* Ni3Sn2Bi2 (C2/m): r²SCAN volume per atom 19.3 Å^3/atom
* HgPbSTe (R3m): PET-OMAD-S (machine-learned potential) volume per atom 33.4 Å^3/atom
* SnSSe (C2/m): PET-MAD-S 1.6+D3(BJ) (machine-learned potential) volume per atom 24.5 Å^3/atom
* α-quartz GeO2 (P3_121): SevenNet-l3i5 (machine-learned potential) volume per atom 14.4 Å^3/atom [measured: volume 13.53 Å³/atom (diffraction)]
* NaLaFeTaO6 (F-43m): CHGNet 0.3.0 (machine-learned potential) volume per atom 12.5 Å^3/atom
* InCuNiSn intermetallic (F-43m): PET-OMat-S (machine-learned potential) volume per atom 17.9 Å^3/atom
* Bi2Sb2S3Te3 (Cm), -1% biaxial strain in the (010) plane: PBE+D3(BJ) volume per atom 28.2 Å^3/atom
* zinc-blende InAs (F-43m), -2.4% biaxial strain in the (001) plane: PET-OMAD-S+D3(BJ) (machine-learned potential) volume per atom 26.8 Å^3/atom [measured: unstrained InAs (F-43m): volume 27.79 Å³/atom (diffraction)]
* cadmium chromium oxide Cd2CrO4 (I4/mmm), at 10 GPa: PET-OMat-S (machine-learned potential) volume per atom 11.4 Å^3/atom
* PbNbCSn (P3m1): PBE volume per atom 22.2 Å^3/atom
* gallium aluminum nitride GaAlN2 (P3m1), -3% (0001) biaxial strain: PBE volume per atom 10.7 Å^3/atom
* RuCoB2 (P21/m): WC volume per atom 8.6 Å^3/atom
* gallium scandium nitride GaSc2N3 (I4/mmm): PBE volume per atom 11.1 Å^3/atom
* β-Sn3N4 (P63/m): MACE-MPA-0 (machine-learned potential) volume per atom 17.1 Å^3/atom
* In2GaAlAs4 (Fmm2): PET-OMat-S (machine-learned potential) volume per atom 26.5 Å^3/atom
* Fe4CoPt2Ni intermetallic (Cm), -0.75% (001) biaxial strain: PET-OMat-S (machine-learned potential) volume per atom 12.6 Å^3/atom